{"compound": "Ni3Au2AgSn2", "space_group": "Amm2, no. 38", "method": "PBEsol", "ΔH_f [eV atom⁻¹]": 0.0}
{"compound": "GdTe2 (gadolinium ditelluride)", "space_group": "P4/nmm, no. 129", "system": "+2% [001] uniaxial strain", "method": "PBEsol+SOC", "remark": "doubtful", "electronic density of states near the Fermi level (within about 0.2 eV) [states/eV per atom]": 0.942}
{"compound": "AlBiSe", "space_group": "Pnma", "system": "on the lattice of AlBiTe", "method": "PBEsol", "remark": "doubtful: it relaxed to a cell whose proportions differ from the given one's by over 8%", "median optical transition energy [eV]": 3.136}
{"compound": "K2ScRuO6", "space_group": "Fm-3m, no. 225", "method": "MACE-MPA-0 (machine-learned potential)", "remark": "without LO-TO splitting", "highest phonon wavenumber at q = 0 (without LO–TO splitting) [cm-1]": 744}
{"compound": "MgZnPt3Si", "space_group": "R3m, no. 160", "method": "r²SCAN+D3(BJ)", "volume per atom [A^3/atom]": 15}
{"compound": "InAlSb2", "space_group": "R3m, no. 160", "system": "(0001) in-plane biaxial strain of -2%", "method": "mBJ", "remark": "doubtful", "effective mass of electrons [m_e]": 0.19}
{"compound": "Zr2CrAg", "space_group": "P4/mmm, no. 123", "system": "(001) in-plane biaxial strain of -2%", "method": "PBEsol", "volume per atom [A^3/atom]": 18}
{"compound": "CrRh2Te4", "space_group": "C2/m", "system": "-3% biaxial strain in the (100) plane", "method": "PBEsol", "magnetic moment [Bohr magnetons per atom]": 0.4}
{"compound": "SrNiGa6", "space_group": "P4/mmm", "system": "on the lattice of CaNiGa6", "method": "PBEsol", "elastic stiffness constant C33 [GPa]": 145.3, "elastic stiffness constant C44 [GPa]": 41.12, "VRH Poisson's ratio": 0.285, "aggregate compressional wave velocity V_P [km/s]": 4.661, "polycrystalline shear wave velocity [km/s]": 2.557, "Debye temperature Θ_D from the average sound velocity [K]": 327.5}
{"compound": "BaCrS2", "space_group": "P4/nmm, no. 129", "system": "(001) in-plane biaxial strain of +3%", "method": "HSE12s", "largest local spin magnetic moment μ_spin [μ_B]": 3.620}
{"compound": "VTe (vanadium monotelluride)", "space_group": "Cmcm, no. 63", "method": "PET-OMat-S (machine-learned potential)", "remark": "doubtful: it relaxed to a cell whose proportions differ from the given one's by over 8%", "volume per atom [A^3/atom]": 22, "expt.": "VTe (P63/mmc): volume 20.61 Å³/atom (diffraction)"}
{"compound": "LiLa2RuO6", "space_group": "C2/m, no. 12", "method": "r²SCAN", "hole conductivity effective mass (directional harmonic mean) [m_e]": 2.123, "largest local spin magnetic moment μ_spin [μ_B]": 2.026, "expt.": "LiLa2RuO6 (P21/c): ordered moment 2.2 μB (powder, for Ru, neutron diffraction)"}
{"compound": "ScNi6Zn", "space_group": "P-6m2, no. 187", "method": "PBEsol", "magnetic moment [Bohr magnetons per atom]": 0.2}
{"compound": "Hg2MgSTe2", "space_group": "I-4m2, no. 119", "system": "(110) in-plane biaxial strain of -1%", "method": "B3PW91", "theoretical direct gap E_g,dir [eV]": 1.262}
{"compound": "Cu5Rh7", "space_group": "P3m1, no. 156", "method": "PET-OMat-S (machine-learned potential)", "compression modulus [GPa]": 192}
{"compound": "FeCl2F6", "space_group": "R-3, no. 148", "method": "PBEsol+SOC", "magnetic moment [Bohr magnetons per atom]": 0.2}
{"compound": "TaNbCo3Al3", "space_group": "P4mm", "system": "+2% biaxial strain in the (001) plane", "method": "MACE-MPA-0 (machine-learned potential)", "ΔE vs. the undeformed cell [meV atom⁻¹]": 5.239, "mean biaxial stress (tension positive) [GPa]": 2.933}
{"compound": "BaAl2ZrO6", "space_group": "R32, no. 155", "method": "r²SCAN", "effective mass of electrons [m_e]": 1.59}
{"compound": "CaNb2Se6", "space_group": "C2/m, no. 12", "method": "LDA", "theoretical direct gap E_g,dir [eV]": 0.584}
{"compound": "Ba4AsBr5", "space_group": "Immm", "method": "r²SCAN", "compression modulus [GPa]": 22}
{"compound": "CsZnCoH6", "space_group": "P312", "method": "HSE06", "theoretical E_g [eV]": 3.1}
{"compound": "langasite Ba3Fe3Si2TaO14", "system": "120° spin configuration", "method": "LC-ωPBE", "theoretical direct gap E_g,dir [eV]": 9.712, "largest local spin magnetic moment μ_spin [μ_B]": 4.154, "total energy with respect to the ferromagnetically initialised state [meV per Fe atom]": -21.39}
{"compound": "purple plague (AuAl2)", "space_group": "Fm-3m, no. 225", "system": "(111) in-plane biaxial strain of -2%", "method": "LDA", "electronic density of states near the Fermi level (within about 0.2 eV) [states/eV per atom]": 0.294, "average Fermi velocity [10⁵ m/s]": 10.64, "ΔE vs. the undeformed cell [meV atom⁻¹]": 8.055, "mean biaxial stress (tension positive) [GPa]": -3.872}
{"compound": "W3ZrS6Te2", "space_group": "Imm2, no. 44", "system": "uniaxial ε_[001] = +2%, ε_⊥ = 0", "method": "optB88-vdW", "electronic density of states near the Fermi level (within about 0.4 eV) [states/eV per atom]": 0.409}